| compound | symmetry | case | lab value | functional | remark | result |
|---|---|---|---|---|---|---|
| MnCrP2 | P63/mmc | - | - | HSE06 hybrid DFT | doubtful; without LO-TO splitting | top zone-centre optical mode 283 cm^-1 |
| Pt5Mo | P-62m | - | - | MACE-MPA-0 (machine-learned potential) | - | volume per atom 16 Å^3/atom |
| Cu4ScGd | Pmna | - | - | r2SCAN meta-GGA | - | magnetic moment per atom 1.3 μ_B/atom |
| Pd8Co4Fe | C2/m | at 8 GPa | - | HISS | - | near-Fermi-level density of states (DOS, window half-width ≈ 0.4 eV) 0.295 states/eV per atom; spin polarization P close to the Fermi level -36.93 %; largest local magnetic moment (spin contribution) 3.481 μB |
| carbon disulphide | Cmce | - | - | r2SCAN+rVV10 | - | median optical excitation energy 4.345 eV |
| AgScKFrCl6 | F-43m | - | - | TM | - | E_onset (α = 10 μm⁻¹) 4.146 eV; power reflection coefficient at 589 nm 10.97 %; real refractive index (589 nm) 1.991; extinction coefficient κ (λ = 589 nm) 0.000; real refractive index (193 nm) 1.945; extinction coefficient κ (λ = 193 nm) 0.287 |
| In3B2As5 | Imm2 | (100) plane strained biaxially by +3%, remaining dimensions unchanged | - | DFT (PBEsol) | - | ΔE vs. the undeformed cell 21.94 meV atom⁻¹; half-trace of the in-plane stress tensor (compression negative) 5.159 GPa |
| Al5P2As3 | Imm2 | - | - | MACE-MPA-0 (machine-learned potential) | - | Hill shear modulus 38.64 GPa; VRH Young's modulus 101.2 GPa; Poisson's ratio from the Hill-averaged bulk and shear moduli 0.309; calculated Vickers hardness (empirical relation) 5.835 GPa; isotropic aggregate V_P 6.668 km s⁻¹; speed of sound (shear waves, polycrystal) 3.503 km s⁻¹ |
| InS | P63/mmc | - | InS (orthorhombic, Pnnm): band gap 2.11 eV (single crystal, 10 K, optical absorption) | r2SCAN+D3(BJ) | - | computed E_g 1.3 eV |
| cuprous ferrite | P6_3/mmc | +−+− spin arrangement | CuFeO2 (delafossite, rhombohedral, R-3m): saturation moment per atom 1.25 μB (powder, in a saturating field, 8 K, pulsed-field magnetization) | HSE06 hybrid DFT | - | magnetic moment per atom 0.0 μ_B/atom |
| cubic perovskite NbCaO3 | Pm-3m | - | - | r2SCAN+rVV10 | - | heat of formation -3.0 eV atom⁻¹ |
| PtCo4Nb | F-43m | - | - | DFT-LDA | - | magnetic moment per atom 0.6 μ_B/atom |
| AlGaHgSe3Te | P1 | - | - | MS0 | - | volume per atom 28 Å^3/atom |
| VMgO3 | Cmcm | - | VMgO3 (Cmmm): volume 13.88 Å³/atom (diffraction) | HSE06 hybrid DFT | - | volume per atom 14 Å^3/atom |
| InCuSiTe4 | I-4 | - | - | DFT (PBEsol) | - | Debye temperature derived from elastic moduli 182.2 K |
| Nb2WReS8 | Pmm2 | on the lattice of Nb2WReSe8 | - | r2SCAN meta-GGA | - | near-Fermi-level density of states (DOS, window half-width ≈ 0.4 eV) 0.345 states/eV per atom; spin polarization P close to the Fermi level -32.40 %; largest local magnetic moment (spin contribution) 0.466 μB |
| Ba4GeTeIBr | Imma | Imma configuration, 50% heteroatomic pairs | - | r2SCAN meta-GGA | - | ΔE relative to the P2/m configuration 0.370 meV atom⁻¹ |
| PtFeSc4 | P4/mmm | - | - | WC | doubtful: it includes the strain energy of another functional's geometry | heat of formation -0.4 eV atom⁻¹ |
| orthorhombic perovskite yttrium scandate | - | uniaxially strained by -3% along [001], zero transverse strain | YScO3 (amorphous): band gap 6.0 eV (film) | evGW0@r2SCAN | - | computed E_g 7.3 eV |
| Cs4Li2PBi | Amm2 | - | - | DFT-LDA | doubtful | directional harmonic mean hole mass ⟨1/m_h*⟩⁻¹ 1.122 mₑ |
| TaRhAl5 | P4/mmm | - | - | HSEsol | - | near-Fermi-level density of states (DOS, window half-width ≈ 0.2 eV) 0.322 states/eV per atom |
| zinc polonide | P6_3mc | - | ZnPo (sphalerite, F-43m): density 7.2 g/cm³ | r2SCAN meta-GGA | - | crystallographic density D_x 7.191 g/cm³; mean distance to the closest neighbouring atom 2.738 angstrom; a 4.462 angstrom; lattice constant c 7.348 angstrom; smallest separation between any zinc atom and another atom 2.738 angstrom |
| ordered Sn0.5Ge0.5O | P4/nmm | - | - | vdW-DF-cx | doubtful: it includes the strain energy of another functional's geometry | heat of formation -1.3 eV atom⁻¹ |
| tin(II) fluoride | P4/nmm | - | - | GLLB-SC | - | computed minimum vertical band gap 5.015 eV |